Simulation summary

* PbCrSn2Cl8 [P-1]: r2SCAN+U+rVV10 shifted to the HSE06 gap refractive index at long wavelengths 1.99, electronic permittivity 3.97, refractive index at 589 nm 2.05, birefringence at long wavelengths 0.086, birefringence at 589 nm 0.090, Abbe number 22
* babingtonite (Ca2Fe2Si5O14(OH)): r2SCAN+U shifted to the HSE06 gap refractive index at long wavelengths 1.73, electronic permittivity 3.01, refractive index at 589 nm 1.76, birefringence at long wavelengths 0.028, birefringence at 589 nm 0.047, onset of direct absorption at 1 per μm 1.57 eV [experiment: refractive index = 1.731 (babingtonite, at 589 nm, middle principal value)]
* monoclinic Rb2Tl3PuO6 [C2/m]: r2SCAN shifted to the HSE06 gap refractive index at long wavelengths 2.24, electronic permittivity 5.03, refractive index at 589 nm 2.42, birefringence at long wavelengths 0.092, birefringence at 589 nm 0.111, onset of direct absorption at 1 per μm 2.49 eV
* orthorhombic Sc2SnSe4 [Cmcm]: r2SCAN shifted to the HSE06 gap refractive index at long wavelengths 3.12, electronic permittivity 9.71, refractive index at 589 nm 3.63, birefringence at long wavelengths 0.154, birefringence at 589 nm 0.306, onset of direct absorption at 1 per μm 1.72 eV
* Hf2FePdSb2 [I-42d]: r2SCAN shifted to the HSE06 gap refractive index at long wavelengths 4.05, electronic permittivity 16.4, refractive index at 589 nm 5.78, birefringence at long wavelengths 0.005, birefringence at 589 nm 0.167, onset of direct absorption at 1 per μm 1.88 eV
* tetragonal Ac2CuO4 [I4/mmm]: r2SCAN shifted to the HSE06 gap refractive index at long wavelengths 2.16, electronic permittivity 4.67, refractive index at 589 nm 2.25, birefringence at long wavelengths 0.241, birefringence at 589 nm 0.332, Abbe number 15
* monoclinic Co3(AsO4)2 (cobalt(II) arsenate) [P21/c]: r2SCAN+U shifted to the HSE06 gap refractive index at long wavelengths 1.87, electronic permittivity 3.50, refractive index at 589 nm 1.91, birefringence at long wavelengths 0.030, birefringence at 589 nm 0.032, Abbe number 34
* trigonal Ca2EuBi2 [P-3m1]: r2SCAN+rVV10 shifted to the HSE06 gap refractive index at long wavelengths 2.90, electronic permittivity 8.39, refractive index at 589 nm 2.91, birefringence at long wavelengths 0.009, birefringence at 589 nm 0.330, onset of direct absorption at 1 per μm 1.30 eV
* triclinic C7H6ClNO2 [P-1]: r2SCAN+rVV10 shifted to the HSE06 gap refractive index at long wavelengths 1.78, electronic permittivity 3.16, refractive index at 589 nm 1.82, birefringence at long wavelengths 0.471, birefringence at 589 nm 0.534, Abbe number 23
* tetragonal Rb3CoCl5 [I4/mcm]: r2SCAN+U+rVV10 shifted to the HSE06 gap refractive index at long wavelengths 1.63, electronic permittivity 2.65, refractive index at 589 nm 1.65, birefringence at long wavelengths 0.006, birefringence at 589 nm 0.007, Abbe number 46
* TlH2Cl3 [C2/c]: r2SCAN shifted to the HSE06 gap+SOC refractive index at long wavelengths 1.82, electronic permittivity 3.31, refractive index at 589 nm 1.86, birefringence at long wavelengths 0.115, birefringence at 589 nm 0.121, Abbe number 27
* BiGaZrO5 [C2/c]: r2SCAN shifted to the HSE06 gap refractive index at long wavelengths 2.19, electronic permittivity 4.78, refractive index at 589 nm 2.27, birefringence at long wavelengths 0.088, birefringence at 589 nm 0.088, Abbe number 20
* hexagonal SrMnO3 (strontium manganite) [P63mc]: r2SCAN+U shifted to the HSE06 gap refractive index at long wavelengths 2.15, electronic permittivity 4.61, refractive index at 589 nm 2.23, birefringence at long wavelengths 0.261, birefringence at 589 nm 0.303, Abbe number 19 [experiment: SrMnO3 (cubic perovskite, Pm-3m): electronic permittivity = 7.6 (ceramic, 300 K, infrared reflectivity above the phonon frequencies)]
* monoclinic ordered Mg0.5Zn0.5F2 [C2/m]: r2SCAN+rVV10 shifted to the HSE06 gap refractive index at long wavelengths 1.43, electronic permittivity 2.03, refractive index at 589 nm 1.43, birefringence at long wavelengths 0.039, birefringence at 589 nm 0.040, Abbe number 100 [experiment: Mg0.5Zn0.5F2 (phase not stated): refractive index = 1.4 (single crystal, at 589 nm, in the basal plane)]
* rhombohedral Bi2Te2S [R3m]: r2SCAN+rVV10 shifted to the HSE06 gap refractive index at long wavelengths 4.51, electronic permittivity 20.3, refractive index at 589 nm 6.46, birefringence at long wavelengths 0.256, birefringence at 589 nm 0.625, onset of direct absorption at 1 per μm 1.35 eV
* rhombohedral ordered Hg0.5Cd0.5Cl [R-3m]: r2SCAN+rVV10 shifted to the HSE06 gap refractive index at long wavelengths 2.03, electronic permittivity 4.13, refractive index at 589 nm 2.18, birefringence at long wavelengths 0.203, birefringence at 589 nm 0.336, onset of direct absorption at 1 per μm 2.92 eV
* TaNbV2O6 [R3]: r2SCAN+U shifted to the HSE06 gap refractive index at long wavelengths 2.83, electronic permittivity 7.99, refractive index at 589 nm 3.38, birefringence at long wavelengths 0.246, birefringence at 589 nm 0.569, onset of direct absorption at 1 per μm 1.50 eV
* monoclinic C7H6Cu2I2N2 [P21/c]: r2SCAN+rVV10 shifted to the HSE06 gap refractive index at long wavelengths 2.00, electronic permittivity 4.00, refractive index at 589 nm 2.07, birefringence at long wavelengths 0.184, birefringence at 589 nm 0.204, Abbe number 20
* monoclinic TlMgAuSe2 [P2/c]: r2SCAN+rVV10 shifted to the HSE06 gap refractive index at long wavelengths 2.70, electronic permittivity 7.29, refractive index at 589 nm 3.00, birefringence at long wavelengths 0.227, birefringence at 589 nm 0.256, onset of direct absorption at 1 per μm 2.24 eV
* MgCr2O2(PO4)2 [P1]: r2SCAN+U shifted to the HSE06 gap refractive index at long wavelengths 2.82, electronic permittivity 7.93, refractive index at 589 nm 1.77, birefringence at long wavelengths 2.171, birefringence at 589 nm 0.555, onset of direct absorption at 1 per μm 1.37 eV
* zircon-type PaSiO4: r2SCAN shifted to the HSE06 gap refractive index at long wavelengths 1.82, electronic permittivity 3.33, refractive index at 589 nm 1.85, birefringence at long wavelengths 0.039, birefringence at 589 nm 0.036, onset of direct absorption at 1 per μm 3.26 eV
* monoclinic Sr2PrPaBi4 [P2/m]: r2SCAN+rVV10 shifted to the HSE06 gap refractive index at long wavelengths 4.28, electronic permittivity 18.3, refractive index at 589 nm 3.25, birefringence at long wavelengths 0.488, birefringence at 589 nm 0.333, onset of direct absorption at 1 per μm 0.43 eV
* layered hexagonal MgMoN2: r2SCAN shifted to the HSE06 gap refractive index at long wavelengths 3.23, electronic permittivity 10.4, refractive index at 589 nm 3.61, birefringence at long wavelengths 0.772, birefringence at 589 nm 1.138, onset of direct absorption at 1 per μm 2.39 eV
* orthorhombic Ba2AlSbTe5 [Cmc21]: r2SCAN+rVV10 shifted to the HSE06 gap refractive index at long wavelengths 3.07, electronic permittivity 9.45, refractive index at 589 nm 4.02, birefringence at long wavelengths 0.223, birefringence at 589 nm 0.699, onset of direct absorption at 1 per μm 1.97 eV
* monoclinic C9H7NO2 [P21]: r2SCAN+rVV10 shifted to the HSE06 gap refractive index at long wavelengths 1.82, electronic permittivity 3.33, refractive index at 589 nm 1.89, birefringence at long wavelengths 0.423, birefringence at 589 nm 0.480, Abbe number 17
* tetragonal LiTl4F5 [I4/m]: r2SCAN shifted to the HSE06 gap refractive index at long wavelengths 2.06, electronic permittivity 4.26, refractive index at 589 nm 2.16, birefringence at long wavelengths 0.037, birefringence at 589 nm 0.046, Abbe number 15
* rhombohedral ordered Mg0.5Zn0.5O [R-3m]: r2SCAN shifted to the HSE06 gap refractive index at long wavelengths 1.85, electronic permittivity 3.43, refractive index at 589 nm 1.88, birefringence at long wavelengths 0.005, birefringence at 589 nm 0.006, Abbe number 47
* triclinic C11H18O4 [P-1]: r2SCAN+rVV10 shifted to the HSE06 gap refractive index at long wavelengths 1.58, electronic permittivity 2.50, refractive index at 589 nm 1.59, birefringence at long wavelengths 0.054, birefringence at 589 nm 0.057, Abbe number 69
* monoclinic CoPtCl6 [C2/c]: r2SCAN+U+rVV10 shifted to the HSE06 gap refractive index at long wavelengths 2.14, electronic permittivity 4.57, refractive index at 589 nm 2.25, birefringence at long wavelengths 0.057, birefringence at 589 nm 0.068, Abbe number 12
* monoclinic In4(P2S6)3 [P21/c]: r2SCAN+rVV10 shifted to the HSE06 gap refractive index at long wavelengths 2.48, electronic permittivity 6.16, refractive index at 589 nm 2.63, birefringence at long wavelengths 0.274, birefringence at 589 nm 0.335, onset of direct absorption at 1 per μm 3.12 eV
* cubic SiO2 (silica) [P213]: r2SCAN shifted to the HSE06 gap refractive index at long wavelengths 1.45, electronic permittivity 2.11, refractive index at 589 nm 1.46, Abbe number 91, onset of direct absorption at 1 per μm 9.04 eV, calculated onset above band gap 1.46 eV [experiment: SiO2 (amorphous): refractive index = 1.46 (infrared); SiO2 (phase not stated): electronic permittivity = 2.3 (square of refractive index)]
* monoclinic ordered Sr1.5Ca0.5PuN3 [C2/m]: r2SCAN shifted to the HSE06 gap refractive index at long wavelengths 2.67, electronic permittivity 7.10, refractive index at 589 nm 2.81, birefringence at long wavelengths 0.416, birefringence at 589 nm 0.283, onset of direct absorption at 1 per μm 1.56 eV